DFT results

ZnSiS₃ (C2/m) / hybrid DFT (HSE06) / volume: 23.6 Å³ per atom
Be₃ReO₃HN₂ (Pm) / r²SCAN+rVV10 / volume: 7.7 Å³ per atom
AlMnSm₂O₆ (P2₁/c) / r²SCAN+U / volume: 11.1 Å³ per atom
ReMnIr2 (P4/mmm) / DFT (r2SCAN) / volume: 14.2 Å³ per atom
CaSiAs₂ (I4̄2d) / HSEsol / volume: 23.5 Å³ per atom
InFe₃N (Pm3̄m) / DFT (r2SCAN) / volume: 12.1 Å³ per atom
calcium hydride (Fm3̄m) / DFT (r2SCAN) / volume: 13.2 Å³ per atom; vs measured: CaH2 (Pnma): volume 12.23 Å³/atom (293 K, diffraction)
vanadium pentoxide (Pmmn) / hybrid DFT (HSE06) / volume: 13.8 Å³ per atom; vs measured: volume 12.91 Å³/atom (diffraction)
PtSr₃O₄ (Pmma) / HSEsol / volume: 15.4 Å³ per atom
Mo₂V₂O₁₁ (P1) / r²SCAN+rVV10 / volume: 12.7 Å³ per atom
K₆Si₂H₅S₄F (C2) / hybrid DFT (HSE06) / volume: 23.0 Å³ per atom
Au₂CaKAs₂ (P3̄m1) / DFT (r2SCAN) / volume: 25.1 Å³ per atom